Simulation summary

crystal; symmetry; system; method; remark; volume [Å³/atom]; observed
Ni₈GeSi₇; Cm; -; GFN1-xTB (tight binding); doubtful: it relaxed to a cell whose proportions differ from the given one's by over 8%; 13.9; -
chromium niobium sulfide (CrNb₃S₆); P6₃22; alternating spin-up and spin-down (0001) planes; GGA-PBEsol; -; 16.7; -
titanium niobium vanadium nitride (TiNbVN₃); Imm2; -; PET-OMat-S (machine-learned potential); -; 9.9; -
Pt₄Ni₂CuAgAl₈; Imm2; +3% (001) biaxial strain; GGA-PBE; -; 14.4; -
A15 Nb₃Sb; -; -; r²SCAN; -; 18.4; volume 18.24 Å³/atom (diffraction)
Co₉Pd intermetallic; Amm2; -; GGA-PBE; -; 11.4; -
AuF2; Pbca; -; rVV10; -; 15.8; -
Mg₃Zn₃S₅Se; P3m1; -; PET-MAD-S 1.6 (machine-learned potential); -; 21.6; -
HfZrCN; R3m; -2.4% biaxial strain in the (0001) plane; MACE-MPA-0 (machine-learned potential); -; 11.9; -
cubic perovskite CsCdF3; Pm-3m; -; r²SCAN; -; 18.1; -
defect chalcopyrite cadmium gallium telluride; -; under uniaxial strain of -1.5% in the [001] direction; GGA-PBE; -; 33.3; unstrained CdGa2Te4 (I-4): volume 31.32 Å³/atom (diffraction)
Cs2SnBr6; Fm-3m; -; PET-MAD-S 1.6 (machine-learned potential); -; 36.4; -
Pt₂In₃Ga intermetallic; P-4m2; pressurized to 4.5 GPa; GGA-PBEsol; -; 19.8; -
rock-salt magnesium selenide; -; -; r²SCAN+rVV10; -; 20.2; -
copper zinc oxide (CuZnO₂); C2/m; -; r²SCAN+D3(BJ); -; 9.4; -
GaAlNAs; P3m1; -1% biaxial strain in the (0001) plane; DFT-LDA; -; 16.0; -
FeBi2O4; P4/ncc; -; PBE+U; -; 16.4; -
Zr₂Ag intermetallic; I4/mmm; -; GGA-PBEsol; -; 20.5; volume 21.08 Å³/atom (diffraction)
10H-zinc sulphide; -; under uniaxial strain of +4.5% in the [0001] direction; GGA-PBE; -; 20.7; unstrained ZnS (10-layer polytype, P63mc): volume 19.76 Å³/atom (diffraction)
2H-SiC; P63mc; -1.2% biaxial strain in the (10-10) plane; MEAM (force field); -; 10.2; unstrained SiC (P63mc): volume 10.34 Å³/atom (diffraction)
samarium bismuth vanadium oxide (SmBiV₂O₈); I-4m2; -; PBE+U; -; 14.7; -
rubidium potassium tin oxide (RbKSn₂O₃); R-3m; +1% (0001) biaxial strain; GGA-PBEsol; -; 22.4; -
Sn2STe; P4/mmm; -; MACE-MPA-0 (machine-learned potential); -; 29.1; -
Ga4PAs3; Amm2; +3% biaxial strain in the (001) plane; r²SCAN+rVV10; -; 22.6; -
CaAg; Cmcm; -; DFT-LDA; -; 24.8; volume 27.05 Å³/atom (diffraction)
Co₈SiGe₃; Imm2; pressurized to 16 GPa; DFT-LDA; -; 10.1; -
GeSSe; P3m1; -; r²SCAN+D3(BJ); -; 21.2; -
ScBN₂; Cmm2; -; rev-vdW-DF2; -; 13.3; -
scandium iron niobium silicide (Sc₂Fe₄Nb₂Si₇); I4/mmm; -; GGA-PBE; -; 13.7; -
RbScTi2O6; I-42m; at 10 GPa; GGA-PBEsol; -; 10.7; -
InGa₅P₃As₃; Cm; -1.5% (001) biaxial strain; GGA-PBEsol; -; 21.8; -
ZrNb₂CN₂; I4/mmm; -1.5% (110) biaxial strain; MACE-MPA-0 (machine-learned potential); -; 11.4; -